Calculated properties

According to PET-OMat-S (machine-learned potential), Co3Rh3MoTi (P4mm, #99) has a minimum optical phonon frequency ω_min at the Γ point (imaginary modes negative) of 139.7 1/cm.
According to DFT (PBEsol), L12 Fe3Pt (Pm-3m) has a C12 of 165.1 GPa, a C44 of 101.3 GPa, a maximum local spin moment of 2.609 μ_B, a Poisson's ratio (Voigt–Reuss–Hill average) of 0.355, an aggregate compressional wave velocity VP of 4.633 km/s and a polycrystalline shear wave velocity of 2.199 km/s. In experiments on it, the ordered moment is 2.7 μB (Cu3Au type, for Fe, 4.2 K, atomically ordered).
According to DFT (PBEsol), polar orthorhombic zirconium oxide (+0.5% isotropic strain within the (001) plane) has a volume of 11.3 A^3/atom. As measured, unstrained ZrO2 (Pca21) has a volume of 11.28 Å³/atom (diffraction).
According to MS2, zinc-blende gallium(III) nitride has a hole effective mass (harmonic mean over directions) of 0.306 m_e. In the lab, GaN (wurtzite, P63mc) shows a hole mass of 0.8 m_e.
At the PBEsol+D3(BJ)-ATM level, thorium oxide (Fm-3m, #225) (biaxially strained by +2% in the (001) plane, cell otherwise fixed) shows a static relative permittivity of 22.3. Measurements on unstrained ThO2 (Fm-3m) find a static permittivity of 18.9 (low-frequency dielectric measurement).
According to PET-OMat-S (machine-learned potential), Cu11Ag3Co2 (P3m1, #156) has an enthalpy of formation of 0.15 eV/atom.
At the DFT (PBEsol) level, ordered Hf0.5Zr0.5 (P-6m2, #187) (+3% isotropic strain within the (0001) plane) shows a mean density of states in a window of roughly ±0.2 eV centred on EF of 0.878 states/eV per atom, an avg. Fermi velocity vF of 3.239 10⁵ m/s, a strain-induced change in total energy of 21.75 meV/atom and a half-trace of the in-plane stress tensor (compression negative) of 5.047 GPa.
At the GLLB-SC level, tetragonal calcium titanium oxide (-3% uniaxial deformation along [110]) shows a hole effective mass (harmonic mean over directions) of 0.825 m_e.
At the r2SCAN meta-GGA level, VAg3O3 (I-43m, #217) shows a maximum local spin moment of 0.000 μ_B.
At the PET-MAD-S 1.6 (machine-learned potential) level, ordered Ga0.875Al0.125Sb (Pmm2, #25) (biaxially strained by -2.4% in the (001) plane, cell otherwise fixed) shows a strain-induced change in total energy of 12.22 meV/atom and a half-trace of the in-plane stress tensor (compression negative) of -2.979 GPa.
According to PBE+U, FeSr2SbO6 (C2/m, #12) has a maximum local spin moment of 4.290 μ_B.
According to DFT (PBE), platinum has a C44 of 61.75 GPa, a Poisson's ratio (Voigt–Reuss–Hill average) of 0.400, an aggregate compressional wave velocity VP of 3.937 km/s, a polycrystalline shear wave velocity of 1.607 km/s and a ΘD (elastic) of 216.7 K. In experiments on it, the C44 is 73.4 GPa (single crystal, 300 K, inelastic X-ray scattering), the Poisson's ratio is 0.39, the longitudinal speed of sound is 4.08 km/s (polycrystal), the transverse speed of sound is 1730 m/s (293 K) and the Debye temperature is 240 K (compiled low-temperature limit).